First-principles data

Compound; Space group; System; Functional; Remark; Computed band gap [eV]; measured
hexagonal dilithium peroxide; -; -; QSGW; -; 7.4; optical gap 3.0 eV (powder, 295 K, UV/Vis diffuse reflectance)
Zn2Cd3S3Se2; R3m; -; TPSS; -; 0.8; -
Sc2H2FBr3; #156; -; M06-SX; -; 4.4; -
N-diniobium pentoxide; #12; -; HISS; -; 3.8; Nb2O5 (amorphous): band gap 3.4 eV
Y2InC; #194; -; HSE06; -; 0.0; -
Mn5Ga2Ge; I-4m2; -1% biaxial strain in the (001) plane; HSE06; not the ground state; 0.0; -
BaRh3Zn2; #191; -3.6% biaxial strain in the (0001) plane, other dimensions held; PBEsol+DMFT; -; 0.0; -
Ti4Mo3; #8; at 10 GPa; LDA; -; 0.0; -
Rb2MnBr4; #139; -; DD-RSH-CAM; not the ground state; 5.3; -
YAgSe2; #12; on the lattice of YAgS2; PBEsol; -; 1.0; -
FeB-type zirconium monogermanide; -; -0.75% biaxial strain in the (001) plane; WC; -; 0.0; unstrained ZrGe (Pnma): band gap 0 eV (metallic, no gap)
TaNbAsO7F; #38; -; r2SCAN; -; 0.3; -
Hg2AgSb; #38; -; PBEsol; -; 0.0; -
Sc4SbS2; Cmcm; -; mBEEF; -; 0.0; -
TaRe3Se6Te2; #187; -; HSE06+D3(BJ); -; 0.0; -
Mn3Pd5; P2/m; -; HSE06; -; 0.0; -
Hf2MoSiC4; #156; -; PBEsol+SOC; -; 0.0; -
CdHg4S2Se3; #44; -; HSE06; -; 0.3; -
TiPt3S4Se4; #156; at 1 GPa; GFN1-xTB (tight binding); doubtful: it relaxed to a cell whose proportions differ from the given one's by over 8%; 0.0; -
Ca2CdPBi; #36; -0.75% uniaxial strain along [100]; HSE06; -; 0.8; -
FeIr2; #164; spins up-up-down; HSE06; -; 0.0; -
Sn4S5Te3; P3m1; +2% uniaxial strain along [1-100], other dimensions held; rev-vdW-DF2; -; 0.0; -
C7H6ClNO4S; P-1; -; HSE12; -; 4.0; -
SnCd4SSe4; #160; -; HSE06; -; 0.0; -